## AlN2Sc (P-3m1, no. 164)
WC results
theoretical band gap: 0.24 eV

## Al3P2As (P3m1), -1.6% biaxial strain in the (0001) plane
PW91 results
theoretical smallest direct gap: 2.431 eV

## Co (Fm-3m)
GGA-PBEsol results
density of states within about 0.2 eV of the Fermi level: 1.123 states/eV per atom
mean Fermi velocity: 3.859 10⁵ m/s
spin polarisation near the Fermi level: -73.32 %
shear modulus (Hill average): 117.9 GPa
Young's modulus (Hill average): 304.7 GPa
elastic constant C11: 336.9 GPa
experimental value: Young's modulus = 199.7 GPa (β (fcc), 298 K), C11 = 225 GPa (298 K); Co (P63/mmc): shear modulus = 76.532 GPa

## Ca3Mn4O12Tb (Pm, no. 6)
PBE+U results
remark: 4f levels left out
theoretical gap between filled and empty bands at the mesh's k-points, which can be wider than the band gap (0 if under 0.1 eV): 0.00 eV

## HgMg5O6 (C2/m, no. 12)
SevenNet-0 (machine-learned potential) results
lowest optical phonon at the zone centre (negative if imaginary): 89.45 cm⁻¹

## ZrCuSiAs-type AsLaMnO (P4/nmm, no. 129), P = 4 GPa
GGA-PBEsol results
volume: 17.1 Å³/atom

## gallium selenide, nanosheet, cell parameters taken from GaTe
GGA-PBE results
mean distance to the nearest neighbour: 2.545 Å
height between the outermost atoms: 4.557 Å
mean distance from the Se site to its 3 nearest neighbours: 2.596 Å

## AlBN2 (P3m1), +2.25% shear strain between [1-100] and [11-20]
RPBE results
remark: without LO-TO splitting
highest zone-center phonon frequency: 1011 cm-1

## O6SnSr2Zr (Fm-3m, no. 225)
GGA-PBEsol results
volume: 13.7 Å³/atom

## α-Ti (P63/mmc)
GFN1-xTB (tight binding) results
shear modulus (Hill average): 55.88 GPa
Young's modulus (Hill average): 149.4 GPa
elastic constant C11: 242.3 GPa
elastic constant C12: 118.9 GPa
elastic constant C13: 106.1 GPa
elastic constant C33: 227.6 GPa
experimental value: shear modulus = 43 GPa (approximate), Young's modulus = 110 GPa (annealed), C11 = 162 GPa (hcp alpha, single crystal, ultrasonic), C12 = 92 GPa (hcp), C13 = 69 GPa (α, hexagonal close-packed, single crystal, 298 K, adiabatic), C33 = 180.7 GPa (α, hexagonal close-packed, single crystal, 298 K, adiabatic)

## AuCo2In2Ni (P3m1, no. 156)
GGA-PBEsol results
density: 11.64 g/cm³
mean distance to the nearest neighbour: 2.615 Å
lattice constant a: 4.322 Å
lattice constant c: 5.321 Å
mean distance from the Co site to its 14 nearest neighbours: 2.826 Å

## ilmenite-type ZnGeO3 (R-3), -0.5% biaxial strain in the (10-10) plane
PET-OMAD-S (machine-learned potential) results
energy relative to the unstrained cell: 0.452 meV/atom
mean in-plane stress, positive in tension: -1.464 GPa